Relaxed structures from a DFT study of B on Nb's site in LiNbO3 (R3c)

They can include metastable forms and reference structures, such as a clean host or a free molecule. Learned potentials proposed many of the starting structures, and made any amorphous part.

A periodic cell (BLi16Nb15O48, charge +2, net moment 2 μB), relaxed in DD-RSH-CAM with forces of up to 0.30 eV/Å left:
80
Lattice="-5.1376 -8.8986 0 -10.2753 0 0 -5.1376 -2.9662 -9.2559" pbc="T T T"
Li -12.814 -7.33 -9.225
Li -10.193 -3.044 -9.226
Nb -15.459 -6.024 -8.677
Nb -12.787 -10.307 -8.555
Nb -17.935 -10.426 -8.545
Nb -10.234 -5.955 -8.53
O -14.866 -4.246 -7.867
B -5.114 -2.996 -7.801
O -6.473 -2.804 -7.799
O -9.419 -10.803 -7.743
O -11.894 -6.162 -7.677
O -6.752 -6.129 -7.664
O -14.326 -10.678 -7.621
O -17.456 -8.915 -7.611
O -12.19 -8.849 -7.596
O -9.242 -7.193 -7.608
O -14.377 -7.102 -7.644
O -9.664 -4.401 -7.638
O -11.866 -2.802 -7.57
Li -12.955 -4.527 -7.277
Li -7.693 -4.4 -7.142
Li -10.26 -9.176 -6.871
Li -15.353 -8.878 -6.928
Nb -7.681 -7.364 -6.204
Nb -12.774 -7.324 -6.212
Nb -10.249 -3.025 -6.199
O -15.959 -10.347 -5.368
O -13.819 -8.62 -5.359
O -16.32 -7.636 -5.37
O -13.44 -5.73 -5.366
O -10.978 -10.033 -5.256
O -8.685 -8.59 -5.269
O -8.195 -5.798 -5.3
O -5.756 -4.236 -5.326
O -4.909 -3.426 -5.259
O -8.588 -3.238 -5.329
O -11.237 -7.439 -5.246
O -11.248 -4.25 -5.242
Li -12.776 -10.393 -4.732
Li -10.14 -6.012 -4.632
Li -7.596 -10.142 -4.478
Li -15.279 -6.139 -4.492
Nb -10.358 -8.979 -3.988
Nb -15.351 -8.92 -3.981
Nb -12.731 -4.621 -3.804
Nb -7.85 -4.427 -3.793
O -12.321 -2.945 -3.166
O -6.694 -5.669 -3.052
O -7.059 -2.901 -3.062
O -6.694 -9.135 -3.04
O -14.806 -7.405 -3.007
O -4.168 -4.724 -3.036
O -9.261 -1.26 -3
O -4.088 -1.289 -3.049
O -11.885 -9.068 -2.917
O -9.624 -7.234 -2.942
O -9.4 -4.601 -2.908
O -11.86 -5.83 -2.836
Li -7.617 -7.431 -2.443
Li -12.894 -7.522 -2.27
Li -5.104 -2.979 -2.328
Li -10.357 -2.894 -2.341
Nb -10.195 -6.096 -1.56
Nb -5.109 -5.894 -1.588
Nb -7.628 -1.483 -1.597
Nb -2.647 -1.475 -1.623
Li -15.418 -8.944 -1.165
O -11.227 -1.776 -0.881
O -13.435 -8.85 -0.752
O -6.152 -7.22 -0.801
O -8.298 -8.876 -0.692
O -13.797 -6.179 -0.676
O -10.874 -4.437 -0.658
O -5.738 -4.397 -0.69
O -8.676 -2.752 -0.709
O -3.582 -2.801 -0.705
O -6.043 -1.711 -0.684
O -11.232 -7.277 -0.564
O -8.594 -6.137 -0.599
Li -12.838 -4.491 -0.011
